Computed values

| Crystal | Symmetry | lab value | Theory | Remark | Result |
|---|---|---|---|---|---|
| CoSBr | F4̄3m, no. 216 | - | HSE06 | - | calculated direct band gap 2.31 eV |
| TlSbTe2 | C2/m | TlSbTe2 (R-3m): volume 32.93 Å³/atom (diffraction) | r2SCAN+rVV10 | - | cell volume per atom 33 A^3/atom |
| Mn₃Sr₂O₈ | R3̄m, no. 166 | - | r²SCAN | the magnetic order is undecided | net magnetization 0.0 μB per atom |
| Co3Ni2Rh | P-62m | - | r²SCAN | - | cell volume per atom 11 A^3/atom |
| Ga₂OsSc | Pm3̄m, no. 221 | - | r²SCAN | - | highest magnetic moment on any atom 0.64 μ_B; magnetization 0.12 T; modulus of the electron spin polarization P(E_F) 19 %; energy gain of the FM state over the most stable alternative spin configuration 162 meV per magnetic atom |
| LiZnIn2P3 | I-4m2 | - | DD-r2SCANH with spin-orbit coupling | - | calculated electronic band gap 1.7 eV |
| Cs3LaCl6 | Fm-3m | - | HSE06 | - | calculated electronic band gap 6.0 eV |
| KC4N3 | P-6m2 | - | HSE06 | - | calculated direct band gap 2.67 eV |
| KSbP₂O₈ | R3̄, no. 148 | - | r²SCAN | - | formation energy -2.2 eV atom⁻¹ |
| La4CuFe2O12 | P-1 | - | r2SCAN+U | - | crystallographic density D_x 6.64 g/cc; energy relative to competing phases 68 meV/atom; D(E_F) 0.04 per eV per atom |
| Ni₂FeMnSb₂ | P4̄m2, no. 115 | - | r²SCAN | - | highest magnetic moment on any atom 4.03 μ_B; magnetization 0.98 T; modulus of the electron spin polarization P(E_F) 24 %; energy gain of the FM state over the most stable alternative spin configuration 23 meV per magnetic atom |
| Fe₈Co₃O₁₆ | P2, no. 3 | - | r2SCAN+U | - | formation energy -1.5 eV atom⁻¹ |